First-principles data

Ge₇Si₅ in Pm, No. 6 by HSE06 → computed minimum direct band gap 1.119 eV
ordered In₀.₅Ga₀.₅P in P3m1, No. 156, biaxially strained by +1.5% in the (0001) plane by LDA → computed minimum direct band gap 0.351 eV; vs expt.: unstrained In0.5Ga0.5P (alloy, F-43m): band gap 1.9 eV (295 K)
R-niobium pentoxide, biaxially strained by +2% in the (010) plane by PBEsol → computed minimum direct band gap 2.794 eV; vs expt.: unstrained Nb2O5 (orthorhombic, Pbam): band gap 3.5 eV
In2AlP2As in P3m1 by r2SCANh → computed minimum direct band gap 1.575 eV
C10H10Br2CdN6O2 in P-1, on the lattice of C10H10Cl2CdN6O2 by HSE06+D3(BJ) → computed minimum direct band gap 3.240 eV
C₆H₄Br₂O₂Te in Pc, No. 7 by DSH → computed minimum direct band gap 4.560 eV
stannous pyrophosphate in P2₁/c, No. 14, using the Cu₂P₂O₇ cell parameters by HSE06 → computed minimum direct band gap 3.452 eV
palmierite-type strontium orthovanadate, biaxially strained by +3% in the (0001) plane, cell otherwise fixed by LDA → computed minimum direct band gap 3.779 eV; vs expt.: unstrained Sr3V2O8 (R-3m): band gap 3.45 eV (powder, 295 K, UV-visible diffuse reflectance)
indium selenide bromide in P3m1, No. 156 by rev-vdW-DF2 → computed minimum direct band gap 1.466 eV
Ga₂Ru in Fddd, No. 70, using the FeGa₂ cell parameters by HSE06 → computed minimum direct band gap 1.713 eV
C₄H₅NO₃ in P2₁2₁2₁, No. 19, P = 2 GPa by GW (G₀W₀@r2SCAN) → computed minimum direct band gap 7.251 eV
SnTi₂PbO₆ in Amm2, No. 38, [100] axis strained uniaxially by -0.5% by DD-r2SCANH → computed minimum direct band gap 2.915 eV
C₆H₆Br₂N₂O in P1̄, No. 2 by LDA → computed minimum direct band gap 2.236 eV
Al₄Sc₂InN₇ in R3m, No. 160, biaxially strained by -1% in the (0001) plane by r2SCAN → computed minimum direct band gap 1.925 eV
Al₂Ba₃O₆ in I4/mmm, No. 139 by r2SCAN → computed minimum direct band gap 1.945 eV
ZrS2O8 in C2/m, on the lattice of PtS2O8 by DD-PBE0 → computed minimum direct band gap 6.997 eV, median optical excitation energy 14.76 eV